First-principles data

Task: estimate the GGA-PBEsol result for cubic SrTiO3 (Pm-3m).
Answer: cell volume per atom 11.9 Å3/atom
As measured, it has a volume of 11.91 Å³/atom (diffraction).

Task: estimate the optB88-vdW result for a 2D form of monoclinic MoReS<sub>4</sub> (C2/m, monoclinic) (1L nanosheet).
Answer: density of states within about 0.2 eV of the Fermi energy 0.569 states/eV per atom

Q: What does MACE-MPA-0 (machine-learned potential) give for nitrogen at the sulfur position in rhombohedral CdBe<sub>3</sub>SSe<sub>3</sub> (R3m, rhombohedral) (1 out of 4)?
A: The ΔE<sub>sub</sub> is 0.97 eV.

Task: estimate the GGA-PBEsol result for tetragonal Zn<sub>2</sub>SO (P-4m2, tetragonal) (remark: doubtful: it includes the strain energy of another functional's geometry).
Answer: formation energy referenced to the F-43m phases of ZnO and ZnS 97.68 meV/atom

Task: estimate the GGA-PBE result for orthorhombic Ni<sub>2</sub>InBi(100) surface (Pmn2<sub>1</sub>, orthorhombic) (4.1-Å-thick slab).
Answer: surface energy per unit area 0.63 J/m2

Task: estimate the PBE+D3 result for chalcopyrite CuInSe<sub>2</sub> (I-42d, tetragonal).
Answer: theoretical HOMO-LUMO gap 0.000 eV

Q: What does PET-OMat-S (machine-learned potential) give for tetragonal CsTlClI (P4mm, tetragonal)?
A: The elastic stiffness coefficient c<sub>44</sub> is 1.33 GPa.

Task: estimate the vdW-DF-cx result for phosphorus at the sulfur position (site 1 of 3) in trigonal TaMoS<sub>3</sub>Se (P3m1, trigonal) (1 out of 12).
Answer: density of states within about 0.4 eV of the Fermi energy 0.348 states/eV per atom

Q: What does r²SCAN give for NaSbTe2 (R-3m)?
A: The a-axis length is 4.402 angstrom and the lattice constant c is 22.70 angstrom.

Q: What does GGA-PBE give for tetragonal PdSi (P4/nmm, tetragonal)?
A: The cell volume per atom is 14.5 Å3/atom.
In the lab, PdSi (Pnma) shows a volume of 14.51 Å³/atom (diffraction).

Task: estimate the HSE result for a 2D form of trigonal SnSSe (P3m1, trigonal) (number of layers: 2).
Answer: theoretical E<sub>gap</sub> 1.61 eV
In the lab, SnSSe (alloy, P-3m1) shows a band gap of 1.59 eV (nanostructure, diffuse reflectance).

Q: What does DFT-LDA give for Pb substituting for Ga in Ga4Sb3P (P-43m) (1 in 16) (remark: doubtful: it includes the strain energy of another functional's geometry)?
A: The ΔE<sub>sub</sub> is 1.31 eV.